ScInAl2N4 (C2/m)
functional: PET-OMat-S (machine-learned potential)
bulk modulus K: 199 GPa

TaRu₅ (P6̄2m, #189)
functional: DFT-PBEsol
lowest q = 0 optical phonon frequency ν_opt (minus sign if imaginary): 138.1 cm^-1

Hf₄SnC₂As (P6̄m2, #187)
functional: DFT (LDA)
cell volume per atom: 16 Å3/atom

LaTi2In3 (P4/mmm)
functional: DFT-r2SCAN
cell volume per atom: 23 Å3/atom

MgCaPt₂Al₂ (P3̄m1, #164)
functional: DFT-PBEsol
cell volume per atom: 19 Å3/atom

magnesium hexafluorotitanate (Fm3̄m, #225)
functional: DFT-PBEsol
bulk modulus K: 81 GPa

Zn8SeTe7 (P3m1), -3% biaxial strain in the (10-10) plane, other dimensions held
functional: GW (G0W0 from r2SCAN)
computed band gap: 1.9 eV

In₂LuAlSe₄S₂ (P1, #1)
functional: EV93
hole effective mass (harmonic mean over directions): 0.796 m_0

BeZnS₂ (Cm, #8)
functional: PET-OMAD-S (machine-learned potential)
modulus of rigidity (Hill average): 46.20 GPa
polycrystalline Young's modulus (Hill): 117.1 GPa
Poisson's ratio (Hill): 0.267
aggregate compressional wave velocity VP: 6.461 km s⁻¹
transverse elastic wave velocity in the polycrystal: 3.644 km s⁻¹
Debye characteristic temperature from elastic data: 473.8 K

V₂Mn₃Si (R3̄m, #166)
functional: SevenNet-l3i5 (machine-learned potential)
modulus of rigidity (Hill average): 74.74 GPa
polycrystalline Young's modulus (Hill): 197.1 GPa
C11: 303.7 GPa
C12: 146.1 GPa
C13: 112.0 GPa
C33: 285.0 GPa

RhPt₂Cd (C2/m, #12)
functional: DFT-PBEsol
cell volume per atom: 15 Å3/atom

In₅N₂PSbAs (Cm, #8)
functional: DFT-r2SCAN
remark: without LO-TO splitting
highest phonon wavenumber at q = 0 (without LO–TO splitting): 488 cm^-1

Pt₂Cu₃ (R3̄m, #166), under biaxial strain of -2.4% in the (0001) plane
functional: MEAM (force field)
lowest q = 0 optical phonon frequency ν_opt (minus sign if imaginary): 37.96 cm^-1

Zr₃AuZn₂ (P4mm, #99)
functional: DFT-PBEsol
cell volume per atom: 19 Å3/atom

Ru₂Cu₂Zn₃Cd (Fmmm, #69), under biaxial strain of +2% in the (001) plane
functional: DFT-HSE06
cell volume per atom: 14 Å3/atom

Al₃B₂As₅ (R3m, #160)
functional: DFT-PBEsol
remark: without LO-TO splitting
highest phonon wavenumber at q = 0 (without LO–TO splitting): 653 cm^-1

Ca₂Zn₃Se₄Te (Imm2, #44)
functional: DFT-r2SCAN
orientationally averaged electronic relative permittivity εr,∞: 5.430
long-wavelength refractive index n∞ averaged over polarisation directions: 2.330

NaKO (R3m, #160)
functional: MACE-MPA-0 (machine-learned potential)
cell volume per atom: 20 Å3/atom

lutetium nickel borocarbide (I4/mmm, #139), +1.5% uniaxial deformation along [001], cell otherwise fixed
functional: DFT-PBEsol
phonon-limited basal-plane resistivity at room temperature: 40.86 uOhm cm
300 K lattice-scattering resistivity along c: 40.01 uOhm cm
electron-phonon coupling constant λ: 1.069
electronic mean free path ℓ at room temperature: 3.106 nm
experiment: unstrained LuNi2B2C (I4/mmm): resistivity 46.8 μΩ cm (single crystal, in the basal plane, 295 K, in-plane resistivity), resistivity 36 μΩ cm (single crystal, 300 K, dc transport), electron–phonon coupling constant 1.14 (single crystal, by McMillan's formula, from Tc and the Debye temperature)

Ga₂Al₂P₃Sb (R3m, #160), [0001]–[11̄00] shear strain: +4.5%
functional: DFT-HSE06
computed lowest direct band-gap energy E_dir: 0.857 eV
energy difference ΔE with respect to the unstrained lattice: 5.942 meV per atom
σ_shear: 1.903 GPa

CsTlY₂Se₄ (P6̄m2, #187)
functional: PET-OMAD-S (machine-learned potential)
lowest q = 0 optical phonon frequency ν_opt (minus sign if imaginary): 36.36 cm^-1
κl,avg (300 K): 1.354 W m-1 K-1
in-plane (⊥ c) lattice thermal conductivity at room temperature: 1.668 W m-1 K-1
phonon thermal conductivity along the c-axis at room temperature: 0.727 W m-1 K-1
average lattice thermal conductivity of the isotopically pure crystal at room temperature: 1.359 W m-1 K-1

HfTi2Fe6Sn3 (Immm)
functional: DFT-r2SCAN
maximum zone-centre vibrational frequency of the computational cell: 290.0 cm^-1
E_mix (ref. TiFe₂Sn and HfFe₂Sn, both Fm3̄m): 7.764 meV per atom

CaNiZnSi₂ (I4̄m2, #119)
functional: HSE12s
density of states N(E) averaged over approximately EF ± 0.2 eV: 0.272 states/eV per atom
modulus of rigidity (Hill average): 58.53 GPa
polycrystalline Young's modulus (Hill): 145.9 GPa
C11: 173.1 GPa
C12: 39.12 GPa
C13: 62.12 GPa

MgTiNiCu (F4̄3m, #216)
functional: DFT-r2SCAN
cell volume per atom: 14 Å3/atom